Calculated properties

r2SCAN predicts that monoclinic La$_3$V$_4$O$_{12}$ [Pm] has an E$_{form}$ of -3.2 eV per atom.
r2SCAN predicts that triclinic Al$_{17}$O$_{21}$N$_3$ [P1] has an E$_{form}$ of -3.0 eV per atom.
r2SCAN predicts that MoO [I4132] has an E$_{form}$ of -1.5 eV per atom.
r2SCAN+rVV10 predicts that Ta2SiO7 [Cccm] has an E$_{form}$ of -3.0 eV per atom.
r2SCAN gives cubic TaFe$_2$ [Fd-3m] an E$_{form}$ of -0.1 eV per atom. In the lab, TaFe2 (P63/mmc) shows a formation enthalpy of -13.8 kcal/mol (298 K).
r2SCAN predicts that AgInTe2 [P-4m2] has an E$_{form}$ of -0.4 eV per atom. Experiment gives AgInTe2 (I-42d) a formation enthalpy of -115 kJ/mol (at 298 K, by electromotive force measurements).
r2SCAN+rVV10 gives Ga3CrTe6 [P-31m] an E$_{form}$ of -0.4 eV per atom.
r2SCAN+rVV10 predicts that trigonal ScSn$_2$Bi$_3$ [P3m1] has an E$_{form}$ of -0.2 eV per atom.